With PBEsol, we obtain for a trigonal tellurium(0001) slab [No. 152] (15.9-Å-thick slab) an electron work function of 4.46 eV. In the lab, Te (P3121) shows a work function of 4.7 eV (contact potential). With AM05, we obtain for a Hg atom occupying an In lattice site (Hg_In) in Ag6InSn [No. 25] (substituted fraction x = 1/4) (remark: doubtful: it includes the strain energy of another functional's geometry) a substitution energy E_sub of -0.11 eV. With PET-MAD-S 1.6+D3(BJ) (machine-learned potential), we obtain for InN [F-43m] a volume per atom of 15.4 Å3/atom. Measurements on InN (P63mc) find a volume of 15.39 Å³/atom (diffraction). With PBEsol, we obtain for a Mg3ZnCd2Te6(010) slab [No. 8] (20.4-Å-thick slab) a γ_surf of 0.33 J m-2. With PBE, we obtain for RuNiSi4 [No. 123] a frequency of the lowest Γ-point optical mode (negative values denote imaginary frequencies) of 123.6 cm^-1. With PBE+D3(BJ), we obtain for a free-standing 2D crystal of Bi2TeSe2 [No. 12] (1 ML) a mean NN distance of 2.929 Å, a thickness d from the bottommost to the topmost atom of 7.423 Å, a unit-cell edge length a of 4.190 Å and a unit-cell parameter b of 7.250 Å. Calculations on a free-standing 2D crystal of Pb2SO with HSEsol yield an electron affinity (EA) of 2.72 eV. With PET-OMAD-S (machine-learned potential), we obtain for a sheet of GeBiSbTe4 [R3m] (1 layer) (remark: doubtful: it includes the strain energy of another functional's geometry) a formation energy from the elements of -0.13 eV atom⁻¹. Calculations on an As atom occupying a S lattice site (As_S) (site 2 of 4) in HfSn3S8 [No. 10] (12.5% As doping) with LDA (VWN) yield a theoretical HOMO-LUMO gap of 0.000 eV. Calculations on the (110) surface of cubic BAs [F-43m] (5.1 Å film) with PBE yield an electron work function of 5.47 eV. Calculations on C15 ZrV2 [Fd-3m] with r2SCAN yield a D(E) averaged from about 0.4 eV below to about 0.4 eV above EF of 1.954 states/eV per atom. Calculations on LaY2ScO6 [No. 146] with PBE yield a unit-cell edge length a of 5.819 Å and a c of 14.80 Å. With PBEsol, we obtain for a Ga atom occupying a Ti lattice site (Ga_Ti) in STO (SrTiO3) [No. 6] (substituted fraction x = 1/6) a substitution energy E_sub of 5.67 eV. Calculations on In2AsP [No. 115] with PBE+D3(BJ) yield a volume per atom of 27.0 Å3/atom. With r2SCAN, we obtain for a neutral vacancy on the Ru sublattice (V_Ru) in Ru3Sb [No. 221] (32-atom supercell) a D(E) averaged from about 0.4 eV below to about 0.4 eV above EF of 1.495 states/eV per atom. With PW91, we obtain for Ca3Ag [No. 221] a formation energy from the elements of -0.06 eV atom⁻¹.